formula, space group, case, measured, method, remark, computed E_gap [eV]
Cu₅Zn, P4/mmm, -, -, HSE06, -, 0.00
HfTe₃, P2₁/m, -, -, HSE12s+SOC, -, 0.00
AlCuRu₂, Pmmm, lattice parameters set to Pt₂CuAl values, -, AM05, -, 0.00
2H-SiC, -, -, "band gap = 3.33 eV (2H, indirect, exciton gap)", DD-RSH-CAM, -, 3.50
GaPt₂TiSr, I-4m2, -1% (001) biaxial strain, -, r2SCAN-L, -, 0.00
Hf₂Sc₂O₇, Fd-3m, -, -, HSE06, -, 3.67
MoTaN₂, Pmm2, -, -, HISS+SOC, -, 0.00
LaInO3, P63/mmc, -, -, HSE06, -, 3.66
CdCaC₄N₄S₄, C2, -, -, HSE06, -, 3.94
TaLi₃O₄, C2/m, +2% (001) biaxial strain, "unstrained TaLi3O4 (alloy, Fm-3m): band gap = 4.65 eV", mBJ, -, 4.16
Ba₃SSe₂, Immm, lattice parameters set to Sr₃SSe₂ values, -, HSE06, -, 2.39
InAg, P6₃/mmc, -, -, HSE06, -, 0.00
Ru₂CaGeAs, I4mm, +1% (100) biaxial strain, -, HSE06, -, 0.00
Cd₃Mg₂S₅, R-3m, -2% (10-10) biaxial strain, -, WC, -, 0.90
CuAuSn, I4/mmm, "+4.5% uniaxial strain along [110], other dimensions held", -, optB88-vdW, -, 0.00
HgNaRbF₆, P312, -, -, HISS+SOC, doubtful, 1.48
TiNb2CN2, Amm2, -, -, HSE12s+SOC, -, 0.00
InCuSc₂, P4/mmm, -, -, HSE06, -, 0.00
InCd₂KTe₂Se₂, Fmm2, -, -, HSE06, -, 1.50
Ni₂ZrSi₂, I4/mmm, pressurized to 7.5 GPa, -, LDA, -, 0.00
InRu₂Y₃, P4/mmm, -, -, GAM, -, 0.00
ZnBa, Pm-3m, -, -, r2SCAN+D4, -, 0.00
LuLiS₂, P-3m1, -, -, PBEsol, -, 1.70
Al₄PAs₃, Pmm2, lattice parameters set to Ga₄PAs₃ values, -, r2SCAN, -, 1.65
Ba2Pd3, Immm, -, -, HISS, -, 0.00
Cu₂BaTe₂, P-3m1, lattice parameters set to SrCu₂Te₂ values, -, HSE06, doubtful: two programs disagree under PBEsol, 1.44
MgZn4SSe4, I-4m2, -2% uniaxial strain along [001], -, LDA, -, 1.69
AlCa₂F₈, C2/m, "+4.5% shear, axes [100] and [010]", -, PBEsol, -, 0.00
Hg₃CdH₄Br₄, P1, -, -, HSE06, -, 2.69
Zn₆Se₅S, P31m, -, -, PBEsol, -, 1.39
In₂Mg₆Ba, P4/mmm, -, -, HSE06, -, 0.00
LaCoP, I41md, -1.6% biaxial strain in the (001) plane, -, PBEsol+DMFT, -, 0.00